Computed values

Compound, Symmetry, Case, Theory, Remark, Result, experiment
Mn₂O₃F, "Amm2, #38", -, r2SCAN+U, -, density 4.71 g/cm3; energy relative to competing phases 34 meV/atom, -
CeNi₉Si₄, "I4/mcm, #140", -, r2SCAN, -, volume per atom 12.2 Å³/atom, volume 12.59 Å³/atom (diffraction)
Co₃SbO₆, "R3, #146", -, r2SCAN+U, -, density 6.31 g/cm3; energy relative to competing phases 25 meV/atom, -
V₃RuOs₂Be₂, "C2, #5", -, r2SCAN, -, density 11.09 g/cm3; cohesive energy Ec 5.86 eV atom⁻¹; DOS at the Fermi level 0.43 per eV per atom, -
AgCrSe₂, "Fd3̄m, #227", -, r2SCAN, -, largest local moment 3.06 Bohr magnetons; magnetisation μ0M 0.44 T; min(E_non-FM) − EFM 6 meV per magnetic atom, "AgCrSe2 (R3m): ordered moment 2.7 μB (for Cr, neutron diffraction); AgCrSe2 (hexagonal delafossite-type, polar R3m): saturation moment per atom 0.7 μB (single crystal, in a saturating field, pulsed-field magnetization)"
Cs₄P₂O₇, "C2, #5", -, r2SCAN, -, volume per atom 20.3 Å³/atom, -
TlCl, "P2₁3, #198", -, r2SCAN+rVV10, -, volume per atom 29.8 Å³/atom, TlCl (Pm-3m): volume 29.68 Å³/atom (diffraction)
CaMg₄ZnP₄, "P3m1, #156", start: r²SCAN, G0W0@r2SCAN, -, smallest direct energy gap from single-shot GW with r²SCAN orbitals and eigenvalues 2.63 eV; smallest vertical gap minus band gap by single-shot GW on r2SCAN orbitals 0.27 eV, -
Cs₃As₇, "P2₁, #4", -, r2SCAN+rVV10, -, density 4.15 g/cm3; energy relative to competing phases 9 meV/atom; cohesive energy Ec 2.86 eV atom⁻¹, -
KFeF₃, "C2/m, #12", -, r2SCAN, -, net spin moment 0.40 μB/atom, -
Ni₂SiO₄, "Fd3̄m, #227", -, r2SCAN, -, CBM spin splitting 0.00 eV, -
cinnabar-type HgSe, -, -, HSE06, -, calculated Eg^dir 1.49 eV, HgSe (F-43m): band gap 0.0 eV (zero-gap material)
AgCuRu₂O₆, "Immm, #71", -, r2SCAN, -, largest local moment 1.01 Bohr magnetons; magnetisation μ0M 0.34 T; spin polarization ratio at the Fermi energy (absolute value) 99 %, -
Gd₂Os₃Ir, "P6₃/mmc, #194", -, r2SCAN, -, G 64 GPa; Young modulus 174 GPa, -
RbHg2Br5, P21/m, -, r2SCAN+rVV10, -, G 5 GPa; Young modulus 14 GPa, -
PH₄F, "P4/nmm, #129", -, r2SCAN+D4, -, density 1.85 g/cm3; energy relative to competing phases 104 meV/atom, -
LiCl, "P6₃/mmc, #194", -, PBE, -, E_f -1.86 eV atom⁻¹, "LiCl (NaCl structure, Fm-3m): formation enthalpy -96 kcal/mol (298 K)"
LaLu₂BiO₆, "R3, #146", -, PBE, -, net spin moment 0.00 μB/atom, -
monoclinic BaCO₃, "P2₁/m, #11", -, HSE06, -, calculated energy band gap 6.27 eV, -
RbAsCl₆, "R3̄m, #166", -, r2SCAN+rVV10, -, energy relative to competing phases 33 meV/atom, -
Li₄Ba₃Sb₄, "Immm, #71", -, PBE, -, calculated energy band gap 0.00 eV, -
SnI2F2, I4/mmm, -, r2SCAN+rVV10, -, density 4.70 g/cm3; energy relative to competing phases 19 meV/atom; cohesive energy Ec 3.15 eV atom⁻¹, -
K₂Cd₃Cl₈, "R3̄m, #166", -, r2SCAN+rVV10, -, density 3.14 g/cm3; energy relative to competing phases 27 meV/atom; cohesive energy Ec 2.96 eV atom⁻¹, -
LiBO₂, "C2/c, #15", -, r2SCAN+rVV10, -, net spin moment 0.00 μB/atom, -
CuMnSe₂, "Pna2₁, #33", -, r2SCAN+rVV10, -, volume per atom 21.9 Å³/atom, -
AgNiF₃, "R3̄, #148", start: HSE06, DFT (HSE06), -, HSE06 generalized Kohn–Sham gap underlying the G₀W₀ calculation 3.50 eV, -
Sr3Cd2Zn4Ga4Ge2, I4/mmm, -, r2SCAN, -, net spin moment 0.00 μB/atom, -
chalcopyrite AgInTe₂, -, -, PBE, -, calculated Eg^dir 0.05 eV, "smallest direct gap 1.12 eV (300 K, absorption)"
Sm₂Mg₃Os, "P4/mmm, #123", -, r2SCAN, 4f moments left out, net spin moment 0.00 μB/atom, -
CrAlSi, P4/nmm, -, r2SCAN, -, largest local moment 1.16 Bohr magnetons; magnetisation μ0M 0.00 T; spin polarization ratio at the Fermi energy (absolute value) 0.0 %; min(E_non-FM) − EFM -4 meV per magnetic atom, -
half-Heusler YPtSb, -, -, r2SCAN+rVV10, -, volume per atom 23.5 Å³/atom, volume 23.05 Å³/atom (diffraction)
SrAc₂Sc₂O₇, "I4mm, #107", -, r2SCAN, -, density 7.05 g/cm3; cohesive energy Ec 6.69 eV atom⁻¹, -